DFT results

We ran r2SCAN on AuNiPdSn (space group P3m1) (remark: doubtful) and found that its density of electronic states g(E) within roughly 0.2 eV on either side of the Fermi level is 0.514 states/eV per atom.

When a 2D sheet of NbWS4 (under an in-plane biaxial strain of +2%) is calculated with PBE, the density of electronic states g(E) within roughly 0.2 eV on either side of the Fermi level is 0.419 states/eV per atom, the strain energy Es is 11.09 meV atom⁻¹ and the mean in-plane 2D stress (positive = tensile) is 2.871 N/m.

We ran AM05 on tetragonal Sr2TiNbO6 (space group I4/m) ((001) biaxial strain, ε∥ = +3%, ε⊥ = 0) and found that its density of electronic states g(E) within roughly 0.2 eV on either side of the Fermi level is 0.222 states/eV per atom, its strain energy Es is 27.10 meV atom⁻¹ and its average of the two in-plane principal stresses (tension taken as positive) is 10.90 GPa.

We ran PBEsol on Au4InSn (space group C2) (-0.8% biaxial strain in the (001) plane) and found that its density of electronic states g(E) within roughly 0.2 eV on either side of the Fermi level is 0.301 states/eV per atom, its strain energy Es is 1.056 meV atom⁻¹ and its average of the two in-plane principal stresses (tension taken as positive) is -1.212 GPa.

When orthorhombic Fe3Ni4Hg (space group Pmmm) (under biaxial strain of -0.8% in the (001) plane) is calculated with PBE, the density of electronic states g(E) within roughly 0.2 eV on either side of the Fermi level is 0.819 states/eV per atom, the spin polarisation of the electronic states near the Fermi level is -56.60 %, the maximum site-projected spin moment is 2.803 μ_B, the strain energy Es is 0.998 meV atom⁻¹ and the average of the two in-plane principal stresses (tension taken as positive) is -1.397 GPa.

We ran PBE+D3 on trigonal InGaNAs (space group P3m1) and found that its density of electronic states g(E) within roughly 0.2 eV on either side of the Fermi level is 0.112 states/eV per atom, its modulus of rigidity (Hill average) is 31.09 GPa, its Hill-averaged Young's modulus is 83.02 GPa, its c11 is 128.0 GPa, its c12 is 74.08 GPa and its c13 is 44.25 GPa.

We ran LDA on WNbS2Se2 (space group P3m1) (+0.8% biaxial strain in the (0001) plane) and found that its density of electronic states g(E) within roughly 0.2 eV on either side of the Fermi level is 0.467 states/eV per atom.

We ran r2SCAN on tetragonal MnAuAl4 (space group I422) (uniaxial [001] strain of +1.5%) and found that its density of electronic states g(E) within roughly 0.2 eV on either side of the Fermi level is 0.362 states/eV per atom, its spin polarisation of the electronic states near the Fermi level is 9.27 % and its maximum site-projected spin moment is 2.778 μ_B.

We ran RPBE on hexagonal CoAg3 (space group P-6m2) (under biaxial strain of -2% in the (0001) plane) and found that its density of electronic states g(E) within roughly 0.2 eV on either side of the Fermi level is 0.672 states/eV per atom, its average band velocity magnitude at EF is 4.736 10⁵ m/s, its spin polarisation of the electronic states near the Fermi level is -58.68 % and its maximum site-projected spin moment is 1.821 μ_B.

We ran PBEsol+D3(BJ) on orthorhombic Ba2CdGeO5 (space group Pmm2) and found that its density of electronic states g(E) within roughly 0.2 eV on either side of the Fermi level is 0.150 states/eV per atom.

We ran LDA+U on cubic double perovskite barium iron molybdate and found that its density of electronic states g(E) within roughly 0.2 eV on either side of the Fermi level is 0.175 states/eV per atom, its spin polarisation of the electronic states near the Fermi level is -98.60 % and its maximum site-projected spin moment is 3.964 μ_B. In experiments on it, the ordered moment is 4.1 μB (for Fe, give or take 0.1, at 10 K, by neutron diffraction, on a powder).

When hexagonal Ba3P (space group P63/mcm) (P = 6 GPa) is calculated with r2SCAN (remark: doubtful), the density of electronic states g(E) within roughly 0.2 eV on either side of the Fermi level is 0.650 states/eV per atom.

When PbZnSe2 (space group R-3m) (on the lattice of PbZnS2) is calculated with PBEsol, the density of electronic states g(E) within roughly 0.2 eV on either side of the Fermi level is 0.096 states/eV per atom.

When orthorhombic TiWAl6 (space group Cmmm) is calculated with WC, the density of electronic states g(E) within roughly 0.2 eV on either side of the Fermi level is 0.245 states/eV per atom.

When Ti3Co3Ge2Si (space group P-6) (+2% biaxial strain in the (0001) plane) is calculated with rSCAN, the density of electronic states g(E) within roughly 0.2 eV on either side of the Fermi level is 0.837 states/eV per atom.

When Nb2SiN (space group P4/mmm) (+2.25% shear strain between [110] and [001]) is calculated with PBEsol, the density of electronic states g(E) within roughly 0.2 eV on either side of the Fermi level is 0.607 states/eV per atom, the average band velocity magnitude at EF is 5.498 10⁵ m/s, the strain energy Es is 1.432 meV atom⁻¹ and the stress in shear is 1.516 GPa.

We ran PBEsol on orthorhombic ordered NiGe0.5Si0.5 (space group Pmm2) (ε = +2.4% along [001], all other strain components zero) and found that its density of electronic states g(E) within roughly 0.2 eV on either side of the Fermi level is 0.320 states/eV per atom, its average band velocity magnitude at EF is 5.814 10⁵ m/s and its applied uniaxial stress (σ > 0 for tension) is 7.694 GPa.

We ran LDA on L12 Cu3Al (space group Pm-3m) and found that its density of electronic states g(E) within roughly 0.2 eV on either side of the Fermi level is 0.299 states/eV per atom and its average band velocity magnitude at EF is 10.50 10⁵ m/s.

When C15 ZrZn2 (space group Fd-3m) (P = 2 GPa) is calculated with WC, the density of electronic states g(E) within roughly 0.2 eV on either side of the Fermi level is 1.273 states/eV per atom.

When trigonal Ru4Co (space group P-3m1) is calculated with LDA (VWN), the density of electronic states g(E) within roughly 0.2 eV on either side of the Fermi level is 0.933 states/eV per atom, the spin polarisation of the electronic states near the Fermi level is -10.12 % and the maximum site-projected spin moment is 1.448 μ_B.

We ran PBEsol on monoclinic Pb3Pt2S4Se (space group Cm) and found that its density of electronic states g(E) within roughly 0.2 eV on either side of the Fermi level is 0.385 states/eV per atom.

When tetragonal ScCu2 (space group I4/mmm) is calculated with PBE, the density of electronic states g(E) within roughly 0.2 eV on either side of the Fermi level is 0.398 states/eV per atom and the average band velocity magnitude at EF is 5.054 10⁵ m/s.

When CuPt-ordered Ga2AsSb (space group R3m) (-2% uniaxial strain along [1-100]) is calculated with PBE, the density of electronic states g(E) within roughly 0.2 eV on either side of the Fermi level is 0.030 states/eV per atom, the strain energy Es is 2.892 meV atom⁻¹ and the applied uniaxial stress (σ > 0 for tension) is -1.664 GPa.

We ran PBE on L10 TiGa (under biaxial strain of -1.2% in the (001) plane) and found that its density of electronic states g(E) within roughly 0.2 eV on either side of the Fermi level is 0.732 states/eV per atom, its average band velocity magnitude at EF is 4.101 10⁵ m/s, its strain energy Es is 3.188 meV atom⁻¹ and its average of the two in-plane principal stresses (tension taken as positive) is -2.201 GPa.

We ran PBEsol on monoclinic ordered W0.25Mo0.75 (space group P2/m) (uniaxial [001] strain of +1.2%) and found that its density of electronic states g(E) within roughly 0.2 eV on either side of the Fermi level is 0.569 states/eV per atom, its average band velocity magnitude at EF is 7.131 10⁵ m/s and its applied uniaxial stress (σ > 0 for tension) is 4.128 GPa.

When YNbInC (space group P63mc) (on the lattice of ScNbInC) is calculated with PBE, the density of electronic states g(E) within roughly 0.2 eV on either side of the Fermi level is 0.426 states/eV per atom.

When rhombohedral PbSiCSn (space group R3m) (at the lattice parameters of GeSiCSn) is calculated with PBE, the density of electronic states g(E) within roughly 0.2 eV on either side of the Fermi level is 0.281 states/eV per atom.

We ran r2SCAN on Mg4Ag3Au (space group Im-3m) (-2.25% biaxial strain in the (001) plane, other dimensions held) and found that its density of electronic states g(E) within roughly 0.2 eV on either side of the Fermi level is 0.271 states/eV per atom and its average of the two in-plane principal stresses (tension taken as positive) is -4.250 GPa.

When tetragonal EuPd2Ge2 (space group P4/nmm) (under biaxial strain of -0.75% in the (110) plane) is calculated with PBE (remark: doubtful), the density of electronic states g(E) within roughly 0.2 eV on either side of the Fermi level is 1.068 states/eV per atom and the spin polarisation of the electronic states near the Fermi level is 54.95 %.

When A15 Ti3Hg (space group Pm-3n) is calculated with r2SCAN, the density of electronic states g(E) within roughly 0.2 eV on either side of the Fermi level is 0.756 states/eV per atom.

We ran PBEsol on KLaRu2O6 (space group P4/mmm) (-2% biaxial strain in the (100) plane) and found that its density of electronic states g(E) within roughly 0.2 eV on either side of the Fermi level is 0.576 states/eV per atom, its strain energy Es is 12.33 meV atom⁻¹ and its average of the two in-plane principal stresses (tension taken as positive) is -8.880 GPa.

We ran r2SCAN+rVV10 on rhombohedral Ta4MoC5 (space group R-3m) and found that its density of electronic states g(E) within roughly 0.2 eV on either side of the Fermi level is 0.350 states/eV per atom.